First-principles data

orthorhombic Ta3V3Se4 in Amm2 by HSE06 => theoretical band gap 0.00 eV
rhombohedral Zn3MoO6 in R3 by HSE06 => theoretical band gap 3.23 eV
hexagonal phosphorus(V) fluoride (PF5) in P6_3/mmc, at p = 1.5 GPa by HSE06+D3 => theoretical band gap 10.16 eV
monoclinic SnWO5 in Cm by AM05 => theoretical band gap 0.89 eV
B3 beryllium sulphide, (111) in-plane biaxial strain of -2% by GAM => theoretical band gap 3.62 eV; vs lab value: unstrained BeS (F-43m): band gap 5.5 eV
MgMnCo2 in P4/mmm, -1.5% biaxial strain in the (001) plane by HSE06 (remark: doubtful: it relaxed to a cell whose proportions differ from the given one's by over 8%) => theoretical band gap 0.00 eV
orthorhombic Sc9NiPd2 in Immm by HSE12s => theoretical band gap 0.00 eV
monoclinic TiSi3O8 in C2/m by DD-r2SCANH => theoretical band gap 4.35 eV
K3Ag3Sb2 in R-3m by M08-SO => theoretical band gap 3.19 eV
cubic ZrRuFeSn in F-43m, +0.8% strain applied along the [110] axis by HSE06 => theoretical band gap 1.22 eV
monoclinic ScInCl4Br2 in C2 by HSE06+D3 => theoretical band gap 4.31 eV
triclinic LiSn2Br5 in P-1, with the lattice vectors of LiSn2Cl5 by PBEsol => theoretical band gap 1.65 eV
monoclinic MgCu2InGaS5 in Cm by HSE06 => theoretical band gap 1.49 eV
tetragonal tin monocarbide (SnC) in P4_2/mnm by r2SCANh => theoretical band gap 1.80 eV
cubic LaAuSn in F-43m by OFR2 => theoretical band gap 0.25 eV
tetragonal FeCoSi2 in P4/mmm by LDA => theoretical band gap 0.00 eV
wurtzite magnesium telluride, (0001) in-plane biaxial strain of -1.5% by HSE06 => theoretical band gap 3.32 eV; vs lab value: unstrained MgTe (β, wurtzite, P63mc): band gap 3.49 eV (direct)
α-gallia by HSE06 => theoretical band gap 4.55 eV; vs lab value: band gap 5.1 eV (α, corundum)
rhombohedral CaRhCl6 in R-3m by r2SCAN => theoretical band gap 0.00 eV
TaSnSSe3 in P3m1, +4.5% shear strain between [11-20] and [1-100] by r2SCAN+D3(BJ)-ATM => theoretical band gap 0.00 eV
CaRuNiSi2 in I-4m2, on the lattice of CaRuPtSi2 by HSE06 => theoretical band gap 0.00 eV
2H-tungsten disulphide by r2SCAN+D3(BJ) => theoretical band gap 1.12 eV; vs lab value: band gap 1.4 eV (layered van der Waals crystal, 300 K, ionic liquid-gated ambipolar transistor transfer curves)
rhombohedral AlSiTe in R-3m, under +4.5% shear between [1-100] and [0001] by LDA => theoretical band gap 0.68 eV
CuPt-ordered GaAlAs2 in R3m, -1.5% biaxial strain in the (0001) plane by evGW0@r2SCAN => theoretical band gap 1.85 eV